Simulation summary

## CoO6PdSr (P312, trigonal), keeping the SrRhPdO6 lattice
DFT-PBEsol results
net magnetic moment: 0.33 μB per atom

## MnScSb2 (P-3m1)
AM05 results
net magnetic moment: 0.90 μB per atom

## NbPt3Ti2 (Amm2, orthorhombic)
DFT-PBEsol results
formation energy: -0.52 eV per atom

## AsBiPd6 (R-3m, rhombohedral), +0.75% uniaxial deformation along [0001]
MACE-MPA-0 (machine-learned potential) results
energy relative to the unstrained cell: 0.418 meV/atom
uniaxial stress, positive in tension: 1.042 GPa

## HgPb4Te5 (I4/mmm, tetragonal), +1% (001) biaxial strain
DFT-PBEsol results
remark: doubtful: the average over energy may be far from the value at the Fermi level itself, and can even change the other way
density of states within about 0.2 eV of the Fermi level: 0.193 states/eV per atom

## Al3In2P3S3 (Pmm2, orthorhombic)
AM05 results
remark: doubtful: it includes the strain energy of another functional's geometry
formation energy: -0.55 eV per atom

## S5Se2TeZr4 (P3m1, trigonal), at 2 GPa
GFN1-xTB (tight binding) results
remark: doubtful: it relaxed to a cell whose proportions differ from the given one's by over 8%
volume: 21.4 Å³ per atom

## Co2NiSi3Ti3 (Cm, monoclinic)
SevenNet-0 (machine-learned potential) results
bulk modulus: 160 GPa

## Ba2MnO6U (Fm-3m, cubic)
hybrid DFT (HSE06) results
calculated band gap: 1.79 eV

## PtS6Se2Zr3 (C2/m, monoclinic)
hybrid DFT (HSE06) results
calculated band gap: 1.20 eV

## MnCo8Pt2Pd (Amm2)
MACE-MPA-0 (machine-learned potential) results
volume: 12.5 Å³ per atom

## Ba2CuO6W (I4/mmm, tetragonal), +2% (001) biaxial strain
DFT (r2SCAN) results
volume: 13.7 Å³ per atom
experiment: unstrained Ba2CuO6W (I4/m): volume = 13.37 Å³/atom (diffraction)